Computed values

La2FeVO6 (space group P4/mmm, tetragonal); PBE; average DOS within approximately ±0.2 eV of the Fermi level 0.421 states/eV per atom; spin polarization around the Fermi energy 9.09 %; largest on-site spin moment 2.714 Bohr magnetons
ScGaO3 (space group R32); PBEsol (remark: without LO-TO splitting); highest phonon wavenumber at q = 0 (without LO–TO splitting) 648 cm⁻¹
In3Br2I (space group P-6m2, hexagonal); MS2; theoretical E_g^dir 0.919 eV
Li3Sb (space group Fm-3m); PBE; average volume per atom 17.6 A^3/atom; vs experiment: volume 17.75 Å³/atom (diffraction)
CoPtNi2 (space group P2/m, monoclinic); SevenNet-0 (machine-learned potential); lowest optical-branch frequency at the BZ center (negative for an imaginary mode) 75.71 cm⁻¹
Ge2SbGaTe5 (space group P3m1), +1.5% biaxial strain in the (0001) plane, other dimensions held; rev-vdW-DF2; average DOS within approximately ±0.2 eV of the Fermi level 0.283 states/eV per atom; energy relative to the unstrained structure 3.655 meV per atom; ⟨σ_∥⟩ (tension positive) 1.378 GPa
NbWS4 (space group P-6m2, hexagonal); PBE+D3(BJ); mass density 6.233 g cm⁻³; mean NN distance 2.434 angstrom; unit-cell edge length a 3.224 angstrom; unit-cell edge length c 11.99 angstrom; mean distance between the niobium site and the 6 closest atoms 2.448 angstrom
TiSiC2 (space group P6_3mc, hexagonal), +2% biaxial strain parallel to (0001); PBE; energy relative to the unstrained structure 9.503 meV per atom; ⟨σ_∥⟩ (tension positive) 6.282 GPa
LaScO3 (space group P3m1); PBE (remark: doubtful: the cell is unstable against strain in DFT); single-crystal elastic constant C11 181.7 GPa; single-crystal elastic constant C12 135.0 GPa; single-crystal elastic constant C13 63.51 GPa; single-crystal elastic constant C33 110.1 GPa; single-crystal elastic constant C44 54.12 GPa
NaBa2Ta3O10 (space group P4/mmm, tetragonal); B3LYP; theoretical E_g^dir 4.205 eV
ordered GeSe0.5Te0.5 (space group R-3m, rhombohedral), 1.5 GPa; B3LYP; theoretical energy gap 1.03 eV
SnSiGe2 (space group P-4m2), +2.4% uniaxial strain along [001]; GFN1-xTB (tight binding) (remark: without LO-TO splitting); highest phonon wavenumber at q = 0 (without LO–TO splitting) 325 cm⁻¹
Bi2FeAlO6 (space group P4/mmm); r2SCAN (remark: doubtful); largest on-site spin moment 2.224 Bohr magnetons
HfPtSe4 (space group C2/m, monoclinic); PBE+D3(BJ) (remark: doubtful); average DOS within approximately ±0.2 eV of the Fermi level 0.136 states/eV per atom
Ta2VC3 (space group I4/mmm, tetragonal), +1.5% biaxial strain in (001), no Poisson relaxation; PBEsol; average DOS within approximately ±0.2 eV of the Fermi level 0.435 states/eV per atom; energy relative to the unstrained structure 12.30 meV per atom; ⟨σ_∥⟩ (tension positive) 12.12 GPa
Bi3AlO6 (space group R3); PBEsol (remark: doubtful: the cell is unstable against strain in DFT); bulk modulus B 107 GPa